Computed values

* Pt in Fm-3m: BEEF-vdW incompressibility 217 GPa; vs experiment: bulk modulus 277 GPa (equation of state from compression to 100 GPa)
* rock-salt PbSe in Fm-3m: PBE incompressibility 47 GPa; vs experiment: bulk modulus 54.1 GPa
* mullite-type PbAlO₄B: BLYP incompressibility 65 GPa
* rock-salt NaBr in Fm3̄m, no. 225: r2SCAN+D4 incompressibility 23 GPa; vs experiment: bulk modulus 19.6 GPa (single crystal, 298 K, from single-crystal elastic constants)
* perovskite ScSmO₃: optB86b-vdW incompressibility 172 GPa
* MgAl2O4 spinel in Fd-3m: r2SCAN incompressibility 204 GPa; vs experiment: bulk modulus 197.9 GPa (spinel, 298 K, adiabatic, from single-crystal constants)
* face-centered cubic Rh: vdW-DF2 incompressibility 192 GPa; vs experiment: bulk modulus 266.5 GPa (300 K)
* Pb₂KCl₅ in P2₁/c, no. 14: vdW-DF3-opt2 (remark: it relaxed far from the starting structure) incompressibility 28 GPa
* NaCl-type TbN: optB86b-vdW incompressibility 169 GPa; vs experiment: bulk modulus 176 GPa (high-pressure X-ray powder diffraction to 43 GPa)
* chalcopyrite SnCdAs₂: PBEsol incompressibility 55 GPa
* BaSO₄ in Pnma, no. 62: PBE0 incompressibility 54 GPa; vs experiment: bulk modulus 52.9 GPa (barite, single crystal, 298 K, Reuss value from single-crystal elastic constants)
* B2 TlCl: B3LYP incompressibility 20 GPa; vs experiment: bulk modulus 24 GPa (adiabatic)